First-principles data

We ran WC on Cu2Na2SeTe (P-6m2) and found that its volume is 21.8 Å³/atom.
We ran r²SCAN+D3(BJ) on C2BrNO (P-1) (at 4.5 GPa) and found that its volume is 14.6 Å³/atom.
In the lab, unstrained PbSiO3 (P2/c) shows a volume of 14.79 Å³/atom (diffraction). When PbSiO3 (Pm-3m) ((001) biaxial strain, ε = -4.5%) is calculated with BLYP, the volume is 10.8 Å³/atom.
We ran PET-OMat-S (machine-learned potential) on W2TiTa3C3 (P3m1) and found that its volume is 13.4 Å³/atom.
When SnZnNa2Se2S2 (C2) is calculated with DFT (PBEsol), the volume is 26.1 Å³/atom.
When L12 PtNi3 (Pm-3m) (+2% biaxial strain in the (110) plane) is calculated with DFT (LDA), the volume is 11.6 Å³/atom.
When AuRb2F (R-3m) is calculated with hybrid DFT (HSE06), the volume is 31.9 Å³/atom.
We ran DFT (PBEsol) on BaSiCl6 (Fm-3m) and found that its volume is 35.2 Å³/atom.
We ran r²SCAN+SOC on NbRuCN (Amm2) and found that its volume is 10.5 Å³/atom.
When InTi6Si (P-6m2) is calculated with DFT (PBEsol), the volume is 16.3 Å³/atom.
We ran hybrid DFT (HSE06) on AgLi3Br3I (Cm) and found that its volume is 28.2 Å³/atom.
We ran HISS+SOC on WZnCa2O6 (I4/m) and found that its volume is 11.6 Å³/atom.